We ran SevenNet-l3i5 (machine-learned potential) on In3AlB2N6 (space group Cm) and found that its volume per atom is 11 A^3/atom.
We ran LDA on ordered Sn$_{0.1}$Ge$_{0.9}$ (space group Imm2) and found that its volume per atom is 24 A^3/atom.
We ran AM05 on alpha-LiFeO2-type InLiO$_2$ (biaxial ε$_∥$ = +1.2%, (001) plane) and found that its volume per atom is 11 A^3/atom.
When AgAsBa (space group P6$_3$/mmc) (biaxial ε$_∥$ = -3%, (10-10) plane) is calculated with r2SCAN, the volume per atom is 27 A^3/atom. In experiments on unstrained AgAsBa (P63/mmc), the volume is 27.32 Å³/atom (diffraction).
We ran r2SCAN+rVV10 on CRu$_4$Si$_3$ (space group R3) and found that its volume per atom is 12 A^3/atom.
When GeHfP$_8$Si$_4$ (space group I-4) is calculated with PBEsol, the volume per atom is 18 A^3/atom.
We ran optB86b-vdW on Se$_2$TaTe$_2$W (space group P-6m2) (-0.8% [1-100] uniaxial strain) and found that its volume per atom is 24 A^3/atom.
When BaO$_7$SnTi$_2$ (space group Imma) is calculated with PBEsol, the volume per atom is 12 A^3/atom.
When CoCaCr4O8 (space group F-43m) is calculated with PET-OMat-S (machine-learned potential) (remark: not the ground state), the volume per atom is 12 A^3/atom.
When Hf$_2$YZr (space group Pmm2) is calculated with LDA, the volume per atom is 23 A^3/atom.
When Sr2TiSnO6 (space group I4/m) (+3% uniaxial strain along [001]) is calculated with SevenNet-l3i5 (machine-learned potential), the volume per atom is 13 A^3/atom.
When CuO (space group Fm-3m) is calculated with SevenNet-l3i5 (machine-learned potential), the volume per atom is 10 A^3/atom. In experiments on CuO (C2/c), the volume is 10.13 Å³/atom (diffraction).
When HoAgSe2 (space group I41/amd) is calculated with PBEsol, the volume per atom is 23 A^3/atom.
We ran PET-MAD-S 1.6 (machine-learned potential) on CHfNNb (space group R3m) and found that its volume per atom is 12 A^3/atom.
We ran rigid-ion Morse (force field) on rutile SnO2 (space group P42/mnm) (+0.75% biaxial strain in the (110) plane) and found that its volume per atom is 12 A^3/atom. As measured, unstrained SnO2 (P42/mnm) has a volume of 11.91 Å³/atom (diffraction).
We ran PBE+D3(BJ) on AlB$_2$N$_2$P (space group P-6m2) and found that its volume per atom is 13 A^3/atom.
We ran GFN1-xTB (tight binding) on ordered Ge$_{0.2}$Si$_{0.8}$C (space group R3m) (under 1.5 GPa) (remark: doubtful: it relaxed to a cell whose proportions differ from the given one's by over 8%) and found that its volume per atom is 12 A^3/atom.
When Lu$_2$Ni$_3$Si$_5$ (space group Ibam) is calculated with PBE, the volume per atom is 15 A^3/atom.
When InGa3AlAs5 (space group R3m) is calculated with GFN1-xTB (tight binding), the volume per atom is 24 A^3/atom.
We ran LDA on B$_4$InSb$_5$ (space group R3m) and found that its volume per atom is 21 A^3/atom.
When NbPSe (space group Immm) (+3% uniaxial strain along [010]) is calculated with PET-MAD-S 1.6 (machine-learned potential), the volume per atom is 18 A^3/atom. In experiments on unstrained NbPSe (Immm), the volume is 17.15 Å³/atom (diffraction).
We ran PBEsol on high quartz (O$_2$Si) and found that its volume per atom is 14 A^3/atom. In the lab, it shows a volume of 13.23 Å³/atom (diffraction).
We ran PBEsol on PbS$_3$V (space group Pm-3m) and found that its volume per atom is 20 A^3/atom.
We ran r2SCAN on Ru4Pt2NiAl7 (space group P4mm) (-1.2% uniaxial strain along [110]) and found that its volume per atom is 13 A^3/atom.
We ran PBE on B$_6$La (space group Pm-3m) and found that its volume per atom is 10 A^3/atom. In experiments on it, the volume is 10.26 Å³/atom (diffraction).
We ran rev-vdW-DF2 on ordered Ge$_{0.25}$Sn$_{0.75}$O (space group Cm) and found that its volume per atom is 17 A^3/atom.
We ran PBE on PbPdSr$_4$ (space group Pmn2$_1$) (-3.6% [010] uniaxial strain) and found that its volume per atom is 37 A^3/atom.
When MoN$_3$W$_2$ (space group Amm2) is calculated with PBEsol, the volume per atom is 10 A^3/atom.
When CaO$_2$Zn (space group P3m1) (biaxial ε$_∥$ = -3%, (11-20) plane) is calculated with LDA, the volume per atom is 14 A^3/atom.
We ran PBE on LiMnO$_4$P (space group I-4) and found that its volume per atom is 13 A^3/atom. As measured, LiMnO4P (Pnma) has a volume of 10.81 Å³/atom (diffraction).
We ran PBEsol on ordered Cd$_{0.6}$Zn$_{0.4}$S$_{0.6}$Se$_{0.4}$ (space group Cm) (+1.5% [001] uniaxial strain) and found that its volume per atom is 24 A^3/atom.
When PbSe (space group Fm-3m) (at 4 GPa) is calculated with PET-OMat-S (machine-learned potential), the volume per atom is 28 A^3/atom. When PbSe (Fm-3m) at ambient pressure is measured, the volume is 28.45 Å³/atom (120 K, diffraction).